{"compound": "cubic Cu₇Cd", "space_group": "Fm3̄m, no. 225", "method": "r2SCAN-L", "volume [Å³ per atom]": 12.8}
{"compound": "orthorhombic TiCr₂NbO₈", "space_group": "C222, no. 21", "system": "pressure: 4.5 GPa", "method": "DFT-PBEsol", "volume [Å³ per atom]": 11.1}
{"compound": "cubic Sr₃MnO", "space_group": "Pm3̄m, no. 221", "method": "r2SCAN+rVV10", "volume [Å³ per atom]": 28.3}
{"compound": "orthorhombic AuCdGa₂", "space_group": "Cmcm, no. 63", "method": "hybrid DFT (HSE06)", "volume [Å³ per atom]": 19.2}
{"compound": "GeBi2Te4", "space_group": "I-4m2", "method": "DFT-PBEsol", "volume [Å³ per atom]": 32.4, "expt.": "GeBi2Te4 (R-3m): volume = 29.61 Å³/atom (diffraction)"}
{"compound": "hexagonal K₆AsBi", "space_group": "P6̄m2, no. 187", "system": "-1% equibiaxial strain in (101̄0)", "method": "DFT-PBEsol", "volume [Å³ per atom]": 39.9}
{"compound": "cubic Ti₃Sn", "space_group": "Pm3̄m, no. 221", "system": "+1.6% equibiaxial strain in (001)", "method": "DFT (LDA)", "volume [Å³ per atom]": 16.8}
{"compound": "monoclinic Ba₂Y₂O₅", "space_group": "C2/m, no. 12", "method": "DFT-PBEsol", "volume [Å³ per atom]": 16.9}
{"compound": "hexagonal BaGe₂", "space_group": "P6/mmm, no. 191", "method": "rMS-RPBEl", "volume [Å³ per atom]": 28.8, "expt.": "BaGe2 (I41/amd): volume = 27.93 Å³/atom (diffraction)"}
{"compound": "rhombohedral Hf₃N₂", "space_group": "R3̄c, no. 167", "method": "DFT (r2SCAN)", "volume [Å³ per atom]": 13.7}
{"compound": "HgSnAs2", "space_group": "Cm", "method": "DFT-PBEsol", "remark": "doubtful: it relaxed to a cell whose proportions differ from the given one's by over 8%", "volume [Å³ per atom]": 28.5}
{"compound": "rhombohedral Sc₆TeO₁₂", "space_group": "R3̄, no. 148", "system": "pressure: 4 GPa", "method": "hybrid DFT (HSE06)", "volume [Å³ per atom]": 11.1}
{"compound": "monoclinic ordered Ga₀.₁₂₅Al₀.₈₇₅P₀.₂₅As₀.₇₅", "space_group": "Pm, no. 6", "system": "+1% equibiaxial strain in (100)", "method": "DFT (r2SCAN)", "volume [Å³ per atom]": 22.5}
{"compound": "cubic CaLu₂O₄", "space_group": "Fd3̄m, no. 227", "method": "DFT (r2SCAN)", "volume [Å³ per atom]": 15.0, "expt.": "CaLu2O4 (Pnma): volume = 13.29 Å³/atom (diffraction)"}
{"compound": "tetragonal CrRh₅", "space_group": "P4/mmm, no. 123", "system": "-2.4% [100] uniaxial strain", "method": "PET-OMat-S (machine-learned potential)", "volume [Å³ per atom]": 13.5}
{"compound": "monoclinic C₂Cl₃N", "space_group": "P2₁/c, no. 14", "system": "pressure: 1.5 GPa", "method": "DFT (LDA)", "volume [Å³ per atom]": 16.5}
{"compound": "tetragonal NbCo₄Ge₃", "space_group": "I4/mmm, no. 139", "method": "hybrid DFT (HSE06)", "remark": "doubtful: it relaxed to a cell whose proportions differ from the given one's by over 8%", "volume [Å³ per atom]": 12.8}
{"compound": "ZrO2", "space_group": "Pbcn", "method": "N12", "volume [Å³ per atom]": 12.2, "expt.": "ZrO2 (P21/c): volume = 11.88 Å³/atom (diffraction)"}
{"compound": "tetragonal YPd₂Sn₂", "space_group": "I4/mmm, no. 139", "method": "PET-MAD-S 1.6 (machine-learned potential)", "volume [Å³ per atom]": 21.8}
{"compound": "Mo3SSe3Te2", "space_group": "Cm", "method": "rev-vdW-DF2", "volume [Å³ per atom]": 22.0}
{"compound": "HfZn7", "space_group": "Fm-3m", "method": "DFT (r2SCAN)", "volume [Å³ per atom]": 15.7}
{"compound": "cubic NiSeTe", "space_group": "P2₁3, no. 198", "system": "pressure: 7.5 GPa", "method": "PET-OMat-S (machine-learned potential)", "volume [Å³ per atom]": 18.1}
{"compound": "CsNiS2", "space_group": "Immm", "method": "PET-OMat-S (machine-learned potential)", "volume [Å³ per atom]": 28.3}
{"compound": "orthorhombic Nb₃B₄", "space_group": "Immm, no. 71", "system": "+0.8% equibiaxial strain in (010)", "method": "DFT (r2SCAN)", "volume [Å³ per atom]": 10.6, "expt.": "unstrained Nb3B4 (Immm): volume = 10.97 Å³/atom (diffraction)"}
{"compound": "monoclinic Se₃S", "space_group": "C2, no. 5", "system": "C2-ordered, unlike-pair fraction 50%", "method": "rev-vdW-DF2", "volume [Å³ per atom]": 27.4}
{"compound": "rhombohedral CdPb₄S₄Se", "space_group": "R3m, no. 160", "system": "+1.5% [112̄0] uniaxial strain", "method": "DFT-PBEsol", "volume [Å³ per atom]": 25.1}
{"compound": "orthorhombic TiNbRh₆In₄", "space_group": "Pmmm, no. 47", "method": "SevenNet-l3i5 (machine-learned potential)", "volume [Å³ per atom]": 16.8}
{"compound": "cubic PuCo₃C", "space_group": "Pm3̄m, no. 221", "method": "DFT (LDA)", "volume [Å³ per atom]": 11.3}
{"compound": "orthorhombic RuOCl₂", "space_group": "Immm, no. 71", "method": "r2SCAN+D3(BJ)", "volume [Å³ per atom]": 18.3}
{"compound": "rhombohedral Al₄C₃", "method": "SOGGA", "volume [Å³ per atom]": 11.4, "expt.": "volume = 11.42 Å³/atom (diffraction)"}
{"compound": "rhombohedral FeCoPd₅", "space_group": "R3m, no. 160", "method": "EAM (force field)", "volume [Å³ per atom]": 13.9}
{"compound": "tetragonal AgCuAl₂S₄", "space_group": "I4̄2m, no. 121", "system": "pressure: 20 GPa", "method": "DFT (r2SCAN)", "volume [Å³ per atom]": 16.6}